Computed values

compound; space group; case; method; remark; result; measured
SrGaAlS4; #125; -; DFT-HSE06; without LO-TO splitting; top optical phonon 493 cm-1; -
4H-ZnS; P63mc; -0.8% uniaxial strain along [0001]; Stillinger-Weber (force field); -; volume 20 Å³/atom; unstrained ZnS (4-layer polytype, P63mc): volume = 19.81 Å³/atom (diffraction)
La2TiTe; #166; lattice parameters set to La2IrTe values; DFT-r2SCAN; -; "density of states within about 0.2 eV of the Fermi level 0.805 states/eV per atom; mean Fermi velocity 2.567 10⁵ m/s; spin polarisation near the Fermi level 4.83 %; largest spin moment on one atom 1.515 μB"; -
Zr2TaNbO8F2; #3; -; PET-OMAD-S (machine-learned potential); -; lowest optical phonon at the zone centre (negative if imaginary) 90.57 cm⁻¹; -
WHfTiO6; P1; -; BLYP; doubtful: it includes the strain energy of another functional's geometry; energy of mixing from WTi2O6 and WHf2O6 in the C2 structure 12.73 meV/atom; -
TiTaCr4; #216; under biaxial strain of +2% in the (110) plane; HSE03+SOC; -; "density of states within about 0.2 eV of the Fermi level 0.458 states/eV per atom; energy relative to the unstrained cell 11.07 meV/atom; mean in-plane stress, positive in tension 6.599 GPa"; -
β-ZrSi; -; under biaxial strain of +1% in the (010) plane; OFR2; doubtful; mean Fermi velocity 4.453 10⁵ m/s; -
ZrNi6Al; #123; -; MACE-MPA-0 (machine-learned potential); without LO-TO splitting; top optical phonon 288 cm-1; -
Cs4Cd2Se3S; #8; -; DFT-r2SCAN; -; energy of formation -1.2 eV/atom; -
CsAlTe2; #5; -; DFT-PBEsol; -; "shear modulus (Hill average) 3.47 GPa; Young's modulus (Hill average) 9.27 GPa; Poisson's ratio (Hill average) 0.335; longitudinal speed of sound in a polycrystal 1.925 km/s; transverse speed of sound in a polycrystal 0.960 km/s"; -
Mo4ZnAlC2; #187; -; DFT-r2SCAN; -; density of states within about 0.2 eV of the Fermi level 0.461 states/eV per atom; -
CdZn2O3; P31m; on the lattice of MgZn2O3; DFT-r2SCAN; -; "mean distance to the nearest neighbour 1.930 Å; mean distance from the Cd site to its 4 nearest neighbours 2.104 Å"; -